First-principles data

- MoCu3 in P-6m2: PBEsol average volume per atom 13 Å³/atom
- vacancy-ordered double perovskite Rb2SnCl6 in Fm-3m, +3% [110] uniaxial strain, lateral dimensions fixed: AM05 energy difference ΔE with respect to the unstrained lattice 1.362 meV/atom, longitudinal stress in uniaxial tension (+) or compression (−) 0.439 GPa
- fcc Ta: BLYP (remark: doubtful: the cell is unstable against strain in DFT) elastic modulus C11 101.2 GPa, elastic modulus C12 240.6 GPa, elastic modulus C44 35.39 GPa
- Zr2WGe6 in C222, +3% shear strain between [100] and [010]: PBE calculated bandgap 0.0 eV
- Li4TaIr3O8 in R-3m, using the Li4TaCo3O8 cell parameters: LAK (remark: doubtful) DOS within ~0.4 eV of EF 0.496 states/eV per atom
- cubic KTaO3, -2.4% isotropic strain within the (001) plane: GW (G0W0@LDA) calculated minimum direct band gap 4.370 eV [experimental value: unstrained KTaO3 (Pm-3m): smallest direct gap 4.15 eV (295 K, spectroscopic ellipsometry)]
- HfZr2TiO8 in Pmm2: PBEsol average volume per atom 10 Å³/atom
- Ge4SSeTe2 in Pm, +1.12% shear, axes [100] and [010]: PBE (remark: doubtful: the gap is so narrow that the bands may be inverted) electron effective mass 0.31 m₀